Simulation summary

HSE06 hybrid DFT predicts that Al2 Bi3 O9 Sc1 [C2/m] has a calculated minimum direct band gap of 2.717 eV and a directional harmonic mean hole mass ⟨1/m_h*⟩⁻¹ of 0.499 m_e.

r2SCAN meta-GGA predicts that Ni2 Sc7 Te2 [Imm2] has a cell parameter a of 3.670 Å, a lattice constant b of 14.35 Å, a lattice parameter c of 8.998 Å, a ρ of 4.816 g cm⁻³, an average nearest-neighbor distance of 2.713 Å and a shortest Ni–neighbor distance in the first coordination shell of 2.592 Å.

HSE06 hybrid DFT gives Al3 As4 In1 [Pc] a calculated bandgap of 2.04 eV.

GAM predicts that C4 Nb3 Sc1 Y1 [Cm] ((001) plane strained biaxially by +2.4%) has a density of states N(E) averaged over approximately E_F ± 0.2 eV of 0.365 states/eV per atom.

PET-OMAD-S (machine-learned potential) gives cubic pyrochlore Ca₂Ta₂O₇ a volume per atom of 12.8 Å3/atom. As measured, Ca2Ta2O7 (Fd-3m) has a volume of 12.67 Å³/atom (diffraction).

r2SCAN meta-GGA predicts that As1 Ni2 O8 Sb1 [Imm2] has a density of states N(E) averaged over approximately E_F ± 0.4 eV of 0.122 states/eV per atom, a spin polarization around the Fermi energy of 88.04 % and a maximum local spin moment of 1.046 μB.

HSE06 hybrid DFT predicts that B-type Sc2O3 [C2/m] (at 6 GPa) has a calculated bandgap of 5.31 eV. In experiments on Sc2O3 (Ia-3) at ambient pressure, the band gap is 6.0 eV (approximate).

MACE-MPA-0 (machine-learned potential) gives Ge1 O4 Si1 [C2] a formation energy of -2.37 eV/atom.

DFT (PBEsol) predicts that Cd1 F6 Ir1 [R3̄] (cell parameters taken from HgIrF₆) has a bulk elastic modulus of 22 GPa.

HSE06+D3 gives InAl3S4 [P63mc] (+3% biaxial strain in the (0001) plane, other dimensions held) a calculated minimum direct band gap of 2.663 eV and a mean in-plane stress (negative in compression) of 3.531 GPa.

HSE06+D3 predicts that HP1-SiS₂ (under uniaxial strain of -3.6% in the [001] direction) has a cell parameter a of 6.212 Å, a lattice constant b of 8.125 Å, a lattice parameter c of 5.662 Å, a ρ of 2.164 g cm⁻³, an average nearest-neighbor distance of 2.120 Å and a shortest Si–neighbor distance in the first coordination shell of 2.117 Å. In the lab, unstrained SiS2 (orthorhombic, Ibam) shows a density of 2.04 g/cm³.

DFT-LDA predicts that F1 Tl1 [Fm3̄m] has an electron effective mass m* of 0.22 m_e.